K2LaP2S7 (P21/c): theory against experiment

Volume: calculated: r2SCAN+rVV10 25.46 Å³/atom | lab: 25.58 Å³/atom (169 K, diffraction)